compound; space group; theory; result; lab value
rutile-type ruthenia; -; r2SCAN meta-GGA; "average phonon wavenumber 406 cm-1; Debye temperature from the mean phonon frequency 778 K; largest phonon band gap 45 cm-1; E_ZPE 75.4 meV atom⁻¹; specific heat c_v at 298 K 0.406 J g⁻¹ K⁻¹"; Debye temperature 544 K (single crystal, calorimetric, T^3 term of specific heat down to 2 K)
CrSiF₆·4H₂O; P2₁/c; r2SCAN+U+rVV10; "Cr phonon band center 225 cm-1; H phonon band center 1696 cm-1; Si phonon band center 557 cm-1; O phonon band center 431 cm-1; F phonon band center 341 cm-1"; -
Ag₂GeS₂Se₂Sr; C2; r2SCAN meta-GGA; "Ag phonon band center 73 cm-1; Sr phonon band center 82 cm-1; Ge phonon band center 206 cm-1; Se phonon band center 139 cm-1; S phonon band center 221 cm-1"; -
chromium tin oxide (CrSnO₄); P2₁/c; r2SCAN+U; "Cr phonon band center 314 cm-1; Sn phonon band center 205 cm-1; O phonon band center 465 cm-1"; -
hafnium triselenide; P2₁/m; r2SCAN+rVV10; "Hf phonon band center 126 cm-1; Se phonon band center 152 cm-1"; -
Nb2Co2InSb; I-42d; r2SCAN meta-GGA; "Nb phonon band center 186 cm-1; Co phonon band center 233 cm-1; In phonon band center 156 cm-1; Sb phonon band center 166 cm-1"; -
barite-type rubidium perchlorate; -; r2SCAN meta-GGA; "Rb phonon band center 74 cm-1; Cl phonon band center 648 cm-1; O phonon band center 473 cm-1"; -
ordered CuGaSe₁.₅S₀.₅; C2; r2SCAN meta-GGA; "Cu phonon band center 119 cm-1; Ga phonon band center 175 cm-1; Se phonon band center 165 cm-1; S phonon band center 277 cm-1"; -
PtSSe; P3m1; r2SCAN+rVV10; "Pt phonon band center 149 cm-1; Se phonon band center 188 cm-1; S phonon band center 285 cm-1"; -
chromium silicon tritelluride; R3̄; r2SCAN+rVV10; "Cr phonon band center 200 cm-1; Si phonon band center 336 cm-1; Te phonon band center 108 cm-1"; -
AsBa₂GaO; P2₁/m; r2SCAN+rVV10; "Ba phonon band center 88 cm-1; Ga phonon band center 147 cm-1; As phonon band center 116 cm-1; O phonon band center 325 cm-1"; -
digallium tetrabromide; Pnna; r2SCAN+rVV10; "Ga phonon band center 122 cm-1; Br phonon band center 100 cm-1"; -
copper zinc manganese sulfide (Cu₂ZnMnS₄); I4̄2m; r2SCAN meta-GGA; "Cu phonon band center 136 cm-1; Zn phonon band center 141 cm-1; Mn phonon band center 188 cm-1; S phonon band center 255 cm-1"; -
vacancy-ordered double perovskite cesium hexachlorotechnetate(IV); -; r2SCAN+rVV10; "Cs phonon band center 60 cm-1; Tc phonon band center 192 cm-1; Cl phonon band center 175 cm-1"; -
Sr-Au-Al compound SrAu₂Al₂; P4/nmm; r2SCAN meta-GGA; "Sr phonon band center 111 cm-1; Au phonon band center 75 cm-1; Al phonon band center 236 cm-1"; -
K₂Mn(SeO₄)₂·2H₂O; P1̄; r2SCAN+U; "K phonon band center 121 cm-1; Mn phonon band center 184 cm-1; H phonon band center 1690 cm-1; Se phonon band center 330 cm-1; O phonon band center 421 cm-1"; -
manganese hafnium selenide (Mn₂HfSe₆); C2/m; r2SCAN+rVV10; "Mn phonon band center 211 cm-1; Hf phonon band center 102 cm-1; Se phonon band center 149 cm-1"; -
strontium chromium nitride (Sr₃CrN₃); P6₃/m; r2SCAN meta-GGA; "average phonon wavenumber 288 cm-1; Debye temperature from the mean phonon frequency 553 K; largest phonon band gap 399 cm-1; E_ZPE 53.6 meV atom⁻¹; specific heat c_v at 298 K 0.404 J g⁻¹ K⁻¹"; -
barium silver arsenide (BaAgAs); P6₃/mmc; r2SCAN+rVV10; "Ba phonon band center 85 cm-1; Ag phonon band center 93 cm-1; As phonon band center 133 cm-1"; -
lanthanum gold oxide (LaAu₂O₄); C2/c; r2SCAN meta-GGA; "La phonon band center 127 cm-1; Au phonon band center 132 cm-1; O phonon band center 394 cm-1"; -
cobalt iron tantalum oxide (CoFeTa₄O₁₂); Cmmm; r2SCAN+U; "Co phonon band center 194 cm-1; Fe phonon band center 195 cm-1; Ta phonon band center 167 cm-1; O phonon band center 452 cm-1"; -
caesium trivanadate; P2₁/m; r2SCAN meta-GGA; "Cs phonon band center 55 cm-1; V phonon band center 365 cm-1; O phonon band center 447 cm-1"; -
BaO₆; C2/c; r2SCAN meta-GGA; "average phonon wavenumber 310 cm-1; Debye temperature from the mean phonon frequency 594 K; largest phonon band gap 841 cm-1; E_ZPE 57.6 meV atom⁻¹; specific heat c_v at 298 K 0.616 J g⁻¹ K⁻¹"; -
strontium zinc iridium oxide (Sr₂ZnIrO₆); I4/m; r2SCAN meta-GGA; "Sr phonon band center 125 cm-1; Zn phonon band center 178 cm-1; Ir phonon band center 202 cm-1; O phonon band center 394 cm-1"; -
PtTe2F; C2/m; r2SCAN+rVV10; "Pt phonon band center 121 cm-1; Te phonon band center 135 cm-1; F phonon band center 211 cm-1"; -
HfZrC2; P4/mmm; r2SCAN meta-GGA; "Hf phonon band center 154 cm-1; Zr phonon band center 225 cm-1; C phonon band center 545 cm-1"; -
Ba₂O₅S; C2/m; r2SCAN meta-GGA; "Ba phonon band center 101 cm-1; S phonon band center 666 cm-1; O phonon band center 443 cm-1"; -
Hf3N4; Fd-3m; r2SCAN meta-GGA; "Hf phonon band center 151 cm-1; N phonon band center 512 cm-1"; -
ordered In₀.₂Ga₀.₈Sb; R3m; r2SCAN+rVV10; "In phonon band center 124 cm-1; Ga phonon band center 161 cm-1; Sb phonon band center 127 cm-1"; -
barium lanthanum manganese oxide (Ba₄LaMn₃O₁₂); R3̄m; r2SCAN+U; "Ba phonon band center 87 cm-1; La phonon band center 136 cm-1; Mn phonon band center 315 cm-1; O phonon band center 359 cm-1"; -
barium tantalum oxide (BaTaO₃); Pm3̄m; r2SCAN meta-GGA; "average phonon wavenumber 306 cm-1; Debye temperature from the mean phonon frequency 587 K; largest phonon band gap 78 cm-1; E_ZPE 56.9 meV atom⁻¹; specific heat c_v at 298 K 0.277 J g⁻¹ K⁻¹"; -
P₂S₇Zr; Fddd; r2SCAN+rVV10; "Zr phonon band center 169 cm-1; P phonon band center 409 cm-1; S phonon band center 256 cm-1"; -